First-principles data

## ordered Sn0.25Si0.75C (P-43m), uniaxial ε_[111] = +1%, ε⊥ = 0
GW (G0W0 from PBE) results
calculated smallest direct gap: 2.421 eV

## BaNb2O6Pb (P4/mmm)
DFT (PBEsol) results
lowest optical phonon at the zone centre (negative if imaginary): -35.79 cm⁻¹

## C2MoSi (P3m1)
DFT (PBEsol) results
density of states within about 0.2 eV of the Fermi level: 0.440 states/eV per atom

## ilmenite-type LiO3Ta (R-3)
DFT (PBE) results
density: 6.794 g/cm³
mean distance to the nearest neighbour: 1.973 Å
lattice constant a: 5.255 Å
lattice constant c: 14.46 Å
mean distance from the Ta site to its 3 nearest neighbours: 1.926 Å
experiment: LiO3Ta (R3c): density 7450 kg/m³, or 7.45 g/cm³ (single crystal, trigonal 3m)

## Al2CoNi (P4/mmm)
DFT (PBE) results
remark: doubtful: it includes the strain energy of another functional's geometry
formation energy: -0.6 eV per atom

## GeIrPtSi (P4mm)
PET-OMat-S (machine-learned potential) results
remark: without LO-TO splitting
highest zone-center phonon: 327 cm⁻¹

## ordered Hf0.75Zr0.25O2 (I-42m)
GW (G0W0 from PBE) results
calculated band gap: 6.0 eV

## ordered Sn0.5Ge0.25Si0.25 (P3m1)
GFN1-xTB (tight binding) results
shear modulus (Hill average): 21.81 GPa
Young's modulus (Hill average): 58.86 GPa
elastic constant C11: 95.54 GPa
elastic constant C12: 49.85 GPa
elastic constant C13: 46.66 GPa
elastic constant C33: 110.0 GPa

## O4SiTi (F-43m), constrained to the SnSiO4 lattice
DFT (r2SCAN) results
shear modulus (Hill average): 33.48 GPa
Young's modulus (Hill average): 88.86 GPa
elastic constant C11: 117.3 GPa
elastic constant C12: 69.69 GPa
elastic constant C44: 42.09 GPa

## Co7Mo3W3 (R3m)
DFT (PBEsol) results
formation energy: -0.1 eV per atom

## InN3Y2 (P-3m1), constrained to the Sc2InN3 lattice
DFT-LDA results
mean distance to the nearest neighbour: 2.242 Å
mean distance from the Y site to its 6 nearest neighbours: 2.266 Å

## cubic SrTiO3 (Pm-3m)
DFT (PBE) results
electron effective mass: 0.57 electron masses
experiment: electron mass 1.8 mₑ (roughly, a density-of-states mass, at light doping, below 9 K, from the electronic specific heat, on Nb-doped single crystals)

## ordered In0.75Al0.25P (P-43m), under biaxial strain of +2.4% in the (001) plane, other dimensions fixed
WC results
hole mass (harmonic mean over directions): 0.176 m_e
energy relative to the unstrained cell: 12.17 meV/atom
mean in-plane stress, positive in tension: 3.472 GPa

## HfNi4Sn (F-43m)
DFT (PBEsol) results
volume: 13 Å³ per atom

## C2HfSi (R3m)
RPBE results
calculated band gap: 1.3 eV

## Sc2Ga2AlN5 (R3m)
SevenNet-0 (machine-learned potential) results
volume: 10 Å³ per atom